[PBE] LiMnO2 in R-3m: largest atomic moment = 1.72 μB, magnetisation = 0.00 T, size of the spin polarisation at Fermi level = 0.0 %; vs measured: LiMnO2 (Pmmn): ordered moment 3.69 μB (for Mn, at 11 K, by neutron diffraction, on a powder)
[r2SCAN+U] LiCr2AsO6 in R3: largest atomic moment = 2.39 μB, magnetisation = 0.00 T, lead of parallel spins over the best other order = -56 meV per magnetic atom
[r2SCAN+U] MnPd2F6 in P42/mnm: largest atomic moment = 4.19 μB, magnetisation = 0.00 T, lead of parallel spins over the best other order = -92.6 meV per magnetic atom
[r2SCAN] Mn₂HgSb₂ in I4/mmm: largest atomic moment = 4.16 μB, magnetisation = 0.00 T, lead of parallel spins over the best other order = -286 meV per magnetic atom
[PBE] LaPuSn in I4/mmm: largest atomic moment = 5.48 μB, magnetisation = 0.77 T, size of the spin polarisation at Fermi level = 56 %, lead of parallel spins over the best other order = 4 meV per magnetic atom
[r2SCAN] Li2MnN2 in P-4m2 (remark: the magnetic order is undecided): largest atomic moment = 2.19 μB, magnetisation = 0.00 T, size of the spin polarisation at Fermi level = 0.0 %, lead of parallel spins over the best other order = -3 meV per magnetic atom
[r2SCAN+U] Rb₂MgNiF₆ in P4/mmm: largest atomic moment = 1.76 μB, magnetisation = 0.00 T, lead of parallel spins over the best other order = -22 meV per magnetic atom
[PBE] TiVO₃ in R3c: largest atomic moment = 1.48 μB, magnetisation = 0.00 T, lead of parallel spins over the best other order = -169 meV per magnetic atom
[r2SCAN] ε-ferric oxyhydroxide: largest atomic moment = 3.77 μB, magnetisation = 0.00 T, lead of parallel spins over the best other order = -286 meV per magnetic atom; vs measured: FeO(OH) (α (goethite), Pnma): ordered moment 4 μB (for Fe); FeO(OH) (goethite, Pnma): saturation magnetisation 0.0025 T (weak parasitic ferromagnetism, approximate)
[r2SCAN] ThMn in P2₁/m: largest atomic moment = 3.68 μB, magnetisation = 0.00 T, size of the spin polarisation at Fermi level = 0.0 %, lead of parallel spins over the best other order = -6 meV per magnetic atom
[r2SCAN+U] CuVF₇ in Imma: largest atomic moment = 0.76 μB, magnetisation = 0.00 T, lead of parallel spins over the best other order = -29 meV per magnetic atom
[r2SCAN+U] Ni₅Mn₇F₂₄ in P312: largest atomic moment = 4.25 μB, magnetisation = 0.68 T, lead of parallel spins over the best other order = -30.3 meV per magnetic atom